Calculated properties

rutile WO2 (space group P42/mnm, no. 136) | SCAN+rVV10 | volume: 11.0 Å³/atom; vs measured: WO2 (P21/c): volume 11.09 Å³/atom (diffraction)
GdZr2Pd2 (space group I4/mmm) | DFT (r2SCAN) | density of states within about 0.4 eV of the Fermi level: 0.780 states/eV per atom | spin polarisation near the Fermi level: 5.26 % | largest spin moment on one atom: 6.953 μB
Pd2IrFeLa2Sb4 (space group P21/m, no. 11), superlattice period 2 + 2 | DFT (r2SCAN) (remark: doubtful: the k-mesh, or the interpolation on it, may be too coarse) | density of states within about 0.4 eV of the Fermi level: 0.541 states/eV per atom
Zr2Ta2Pt4SiGe3 (space group P1), 2 + 2 superlattice | DFT (r2SCAN) | volume: 16.3 Å³/atom